Computed values

Compound	Space group	Case	Functional	Remark	Result	observed
Pt3PdSiGe3	No. 6	-	SevenNet-0 (machine-learned potential)	without LO-TO splitting	highest phonon wavenumber at q = 0 (without LO–TO splitting) 298 cm⁻¹	-
ST12 Ge	-	-	Tersoff (force field)	-	V/N 21.8 Å3/atom	volume = 20.45 Å³/atom (diffraction)
Zn2CdO3	No. 119	ε_biax = +0.75% in the (001) plane	PBEsol	-	out-of-plane strain normal to (001) -1.140 %	-
h-BN	-	uniaxially strained by +1.5% along [1-100], zero transverse strain	rev-vdW-DF2	-	calculated energy band gap 3.41 eV	unstrained BN (hexagonal (α-BN), P63/mmc): band gap = 6.0 eV (approximate)